DFT results

Mg3SSeTe (P3m1) was studied in PBEsol, where its theoretical bandgap energy equals 1.22 eV.
Ruddlesden-Popper Ba2PbO4 (I4/mmm) was studied in HSE06@PBE, where its theoretical bandgap energy equals 2.35 eV. Experiment gives it a band gap of 1.45 eV (powder, diffuse reflectance).
Within LDA, a Mg2PtSi(10-10) slab (P63/mmc) (11.1 Å film) is found to have a theoretical bandgap energy of 0.00 eV.
MgCuO2 (I41/amd) was studied in PBE, where its theoretical bandgap energy equals 0.00 eV.
Within optB88-vdW, a two-dimensional (2D) nanosheet of orthorhombic SnSe (Pnma) (1 layer) is found to have a theoretical bandgap energy of 1.01 eV. Measurements on SnSe (alpha phase, Pnma) find a band gap of 1.4 eV (few layers, film, 6 layers, 4.2 K, scanning tunneling spectroscopy).
Within WC, a ferroelectric LiTaO3(11-20) slab (R3c) (7.7 Å film) is found to have a theoretical bandgap energy of 2.99 eV. When bulk LiTaO3 (R3c) is measured, the band gap is 4.71 eV (UV absorption edge).
Pb2SnS2Se (I4mm) was studied in PBEsol0, where its theoretical bandgap energy equals 1.64 eV.
Within GW (G₀W₀@PBE), Ga4Te2SeS (P3m1) is found to have a theoretical bandgap energy of 0.87 eV.
Within PBE+rVV10L, a C11b MoGe2(001) slab (8.2 Å film) is found to have a theoretical bandgap energy of 0.00 eV. In experiments on bulk MoGe2 (phase not stated), the band gap is 0 eV (metallic, no gap).
Within MS2, a RuB2-type OsB2(100) slab (8.6 Å film) is found to have a theoretical bandgap energy of 0.00 eV. Experimentally, bulk OsB2 (Pmmn) has a band gap of 0 eV (a metal, no gap).
Within HSE06, InS (Pnnm) is found to have a theoretical bandgap energy of 2.30 eV. As measured, InS (Pnnm) has a band gap of 1.9 eV (orthorhombic).
Within PBEsol, MgZn2CdO4 (Pm) is found to have a theoretical bandgap energy of 0.73 eV.
Within PBEsol, TiTaAl4 (Amm2) is found to have a theoretical bandgap energy of 0.00 eV.
Within vdW-DF-cx, Ba3SrBi2 (Immm) is found to have a theoretical bandgap energy of 0.00 eV.
Within HSE06@PBE, a two-dimensional (2D) nanosheet of δ-GaSe (2 layers) is found to have a theoretical bandgap energy of 2.34 eV. Experimentally, GaSe (P63mc) has a band gap of 2.3 eV (film, 3 layers, 77 K, scanning tunnelling spectroscopy).
A two-dimensional (2D) nanosheet of Bi2InSbS6 (Cm) (2 layers) was studied in HSE06@PBE, where its theoretical bandgap energy equals 1.60 eV.
Within HSE06@PBE, a diamond cubic Si(001) slab (21.7 Å film, hydrogen-capped) is found to have a theoretical bandgap energy of 1.39 eV. Measurements on bulk Si (Fd-3m) find a band gap of 1.1 eV (bulk).
Within PBE+D3(BJ), a sheet of LaTe3 (Cmcm) (1 layer) is found to have a theoretical bandgap energy of 0.00 eV. As measured, bulk LaTe3 (Cmcm) has a band gap of 0 eV (a metal, no gap).
Within PBE, a Ga2Al3As5(11-20) slab (R3m) (4.1 Å film) is found to have a theoretical bandgap energy of 1.79 eV.
Within PBE, NbTi (Cmmm) is found to have a theoretical bandgap energy of 0.00 eV.
an In3AlGa2P3As3(010) slab (Cm) (12.2 Å film) was studied in HSE06@PBE, where its theoretical bandgap energy equals 1.62 eV.
The (100) surface of Hf3Ge2 (P4/mbm) (3.5 Å film) was studied in PBE, where its theoretical bandgap energy equals 0.00 eV. In the lab, bulk Hf3Ge2 (P4/mbm) shows a band gap of 0 eV (metallic, no gap).
Within HSE06@PBE, Cd4HgTe5 (Imm2) is found to have a theoretical bandgap energy of 1.09 eV. In the lab, Cd4HgTe5 (alloy, F-43m) shows a band gap of 1.05 eV (300 K, optical transmission).
Within HSE06, the (001) surface of rock-salt PbTe (Fm-3m) (6.4 Å film) (remark: doubtful: the k-points may have missed a band edge, or a crossing of bands) is found to have a theoretical bandgap energy of 1.68 eV. Measurements on bulk PbTe (rock salt, Fm-3m) find a band gap of 0.31 eV (300 K).